Computed values

Formula  Symmetry  Case  Theory  Result  measured
WP  Fm-3m  -  PBEsol  volume 14.9 Å³ per atom  WP (Pnma): volume = 14.39 Å³/atom (diffraction)
RuSe4  C2/m  +1.5% isotropic strain within the (001) plane  HSE06  theoretical band gap 0.00 eV  -
ordered Sn0.75Si0.25  I-42d  -  r2SCAN+rVV10  density of states within about 0.2 eV of the Fermi level 0.478 states/eV per atom  -
Ga2TeSe2  P1  +2.4% isotropic strain within the (001) plane  SevenNet-l3i5+D3(BJ) (machine-learned potential)  volume 27.8 Å³ per atom  unstrained Ga2TeSe2 (I41md): volume = 28.26 Å³/atom (diffraction)